DFT results

With GGA-PBEsol, we obtain for Rb2Al2As2O (C2/m) an average volume per atom of 23.7 Å³ per atom.
With r²SCAN, we obtain for MgHfNi4 (F-43m) (-3.6% biaxial strain in the (001) plane) an average volume per atom of 12.5 Å³ per atom.
With rev-vdW-DF2, we obtain for GeAs2Te4 (R-3m) (-1% uniaxial strain along [11-20]) an average volume per atom of 27.7 Å³ per atom.
As measured, ZnV2O6 (C2) has a volume of 11.07 Å³/atom (diffraction). Calculations on orthorhombic zinc metavanadate (Amm2) with OFR2 yield an average volume per atom of 14.8 Å³ per atom.
With PET-OMat-S (machine-learned potential), we obtain for Rb2Au2HfTe4 (C2/m) an average volume per atom of 32.4 Å³ per atom.
Calculations on K2TaNbO6 (P4/mmm) with r²SCAN yield an average volume per atom of 12.7 Å³ per atom.
Calculations on Cd2Pb3S3Se2 (Imm2) with GGA-PBEsol yield an average volume per atom of 31.9 Å³ per atom.
With MACE-MPA-0 (machine-learned potential), we obtain for V5CoGe2 (P-4m2) an average volume per atom of 12.8 Å³ per atom.
Calculations on rhombohedral Na3LaCl6 (R3) with HSE yield an average volume per atom of 28.1 Å³ per atom.
With SevenNet-l3i5 (machine-learned potential), we obtain for monoclinic Sr2Li2TiSe5 (C2/m) an average volume per atom of 24.3 Å³ per atom.
Calculations on orthorhombic Co2Pt2Ni (Imm2) (-2.25% biaxial strain in the (001) plane) with CHGNet 0.3.0 (machine-learned potential) yield an average volume per atom of 12.8 Å³ per atom.
With MACE-MPA-0+D3(BJ) (machine-learned potential), we obtain for orthorhombic Cs4Ag2AsBi (Amm2) an average volume per atom of 39.1 Å³ per atom.
With r2SCAN+D3(BJ)-ATM, we obtain for orthorhombic Mg2Hf2SbAs (Cmcm) (+1% biaxial strain in the (001) plane) an average volume per atom of 21.6 Å³ per atom.
With GGA-PBEsol, we obtain for rhombohedral Mg4Pt2PdIn (R-3m) an average volume per atom of 16.6 Å³ per atom.
Calculations on tetragonal KScRu2O6 (P4/mmm) with vdW-DF-cx yield an average volume per atom of 11.5 Å³ per atom.
With LDA, we obtain for hexagonal Ti4InSiC2 (P-6m2) an average volume per atom of 13.3 Å³ per atom.